Simulation summary

Formula & Symmetry & Case & Functional & Remark & Calculated E$_{gap}$ [eV] & lab value \\
\hline
AgBiOSe & P4/nmm, no. 129 & - & rMGGAC & - & 0.98 & band gap 0.95 eV (powder, diffuse reflectance) \\
rock-salt SrO & Fm-3m & +2.25% uniaxial strain along [001], other dimensions held & DFT-HSE06 & - & 4.72 & unstrained SrO (Fm-3m): band gap 5.8 eV \\
Na$_2$MnSnBr$_6$ & R3, no. 146 & - & DFT-HSE06 & - & 3.29 & - \\
LaCu$_2$Ga$_2$ & I4/mmm, no. 139 & - & DFT-HSE06 & - & 0.00 & - \\
ScGaAl$_2$N$_4$ & Cmmm, no. 65 & - & DFT-r2SCAN & - & 2.63 & - \\
TaPt$_2$S$_3$TeSe$_2$ & Cm, no. 8 & - & HSE06+D3(BJ) & - & 0.00 & - \\
LaGaSi$_2$ & P$\bar{3}$m1, no. 164 & cell parameters taken from LaAlSi$_2$ & DFT-HSE06 & - & 0.00 & - \\
AgAlTe$_2$ & Pmn2$_1$, no. 31 & - & DFT-r2SCAN & - & 0.32 & AgAlTe2 (chalcopyrite, I-42d): band gap 2.35 eV \\
YLuV$_2$Se$_8$ & I$\bar{4}$, no. 82 & +1.5% isotropic strain within the (001) plane & DFT-HSE06 & - & 0.88 & - \\
YNi$_3$Cu$_2$ & P6/mmm, no. 191 & +1.5% (0001) biaxial strain, out-of-plane dimension fixed & HSE12s+SOC & - & 0.00 & - \\
LiBeZrAu & F$\bar{4}$3m, no. 216 & - & PBE0 & - & 1.83 & - \\
MgLaScCd & F$\bar{4}$3m, no. 216 & - & r2SCAN+D3(BJ) & - & 0.00 & - \\
Li$_3$RhO$_4$ & Cmmm, no. 65 & -1% isotropic strain within the (010) plane & DFT-r2SCAN & - & 0.79 & - \\
In4B2P3As3 & P3m1 & at 4 GPa & DFT-PBEsol & - & 0.00 & - \\
SiSn & Pmma & +2.4% biaxial strain in the (001) plane & AM05+SOC & - & 0.00 & - \\
LuSi & Cmcm, no. 63 & - & DFT-HSE06 & - & 0.00 & band gap 0 eV (metallic, no gap) \\
Ba$_2$AuBi & Fm$\bar{3}$m, no. 225 & cell parameters taken from Ba$_2$AuSb & evGW0@r2SCAN & - & 0.88 & - \\
HgZn$_3$TeS$_3$ & Cm, no. 8 & - & DFT-HSE06 & - & 1.20 & - \\
EuAgSeF & P4/nmm, no. 129 & uniaxially strained by +1% along [110] & DFT-HSE06 & doubtful & 1.25 & unstrained EuAgSeF (P4/nmm): band gap 2.11 eV (powder, diffuse reflectance spectroscopy) \\
VSe & P6$_3$/mmc, no. 194 & -0.8% isotropic strain within the (0001) plane & DFT-HSE06 & not the ground state; doubtful & 1.31 & - \\
zincblende BP & F$\bar{4}$3m, no. 216 & +1.5% shear, axes [110] and [001] & AM05 & - & 1.10 & unstrained BP (F-43m): band gap 2.2 eV (powder, optical spectroscopy) \\
Rb$_4$HCl$_2$Br & P2/m, no. 10 & - & DFT-HSE06 & - & 4.51 & - \\
Sr$_2$PbGeO$_4$ & Pmm2, no. 25 & - & DFT-HSE06 & - & 1.85 & - \\
Cd$_6$HgSe$_3$Te$_4$ & R3m, no. 160 & - & HISS & - & 1.07 & - \\